DFT results

compound; symmetry; system; method; remark; result; measured
YAgTe₂; #12; -; PBEsol; doubtful: it relaxed to a cell whose proportions differ from the given one's by over 8%; cell volume per atom 27.3 Å^3/atom; -
AlPOTeSe₂; #1; -; MACE-MPA-0 (machine-learned potential); -; cell volume per atom 26.9 Å^3/atom; -
Zn₆Se₂Te₃S; #1; -; PBEsol; -; bulk modulus B 58 GPa; -
Cd₆S₃Se₂Te; #12; -; PBEsol; -; "electronic density of states near the Fermi level (within about 0.4 eV) 0.192 states/eV per atom; modulus of rigidity (Hill average) 31.35 GPa; isotropic Young's modulus in the Voigt–Reuss–Hill (VRH) scheme 82.20 GPa; polycrystalline Poisson's ratio ν (Hill average) 0.311; longitudinal wave speed cL in a polycrystal 4.124 km/s; transverse sound velocity vt of the polycrystalline aggregate 2.160 km/s"; -
LaNiSb; #216; on the lattice of LuNiSb; r2SCAN; -; maximum site-projected spin moment 0.000 Bohr magnetons; -
Ag3As11; Cm; +2% biaxial strain in the (001) plane; MACE-MPA-0 (machine-learned potential); without LO-TO splitting; highest Γ-point phonon frequency 236 cm⁻¹; -
ordered HfTa₁.₅Nb₀.₅C₃; #164; -; SevenNet-l3i5 (machine-learned potential); -; formation energy -0.78 eV atom⁻¹; -
Ga₄Al₂N₄SbP; #8; -; PBEsol; -; bulk modulus B 118 GPa; -
BaAg₂Te₂; #139; -; r2SCAN; without LO-TO splitting; highest Γ-point phonon frequency 127 cm⁻¹; -
CsMg₂Cd₂P₃; #99; -; PET-OMat-S (machine-learned potential); -; formation energy -0.44 eV atom⁻¹; -
MgZnIn4O8; R3m; -; DD-r2SCANH; -; calculated band-gap energy 3.86 eV; -
CsRb2LuI6; R3; -; PBEsol; -; calculated direct band gap 3.891 eV; -
MgGa₂Se₄; #111; -; HSE06; -; calculated direct band gap 2.274 eV; MgGa2Se4 (defect chalcopyrite-like, tetragonal, I-4): band gap = 2.96 eV (powder, 300 K, UV-Vis-NIR diffuse reflectance)
Nb₆IrRh; #200; -; SCAN+rVV10; -; formation energy -0.48 eV atom⁻¹; -
ScZr₃N; #221; -; PBEsol; -; cell volume per atom 18.4 Å^3/atom; -
Mg₄Bi₂O; #139; -; PBEsol; -; lowest optical phonon frequency at Γ (imaginary shown as negative) 59.04 cm⁻¹; -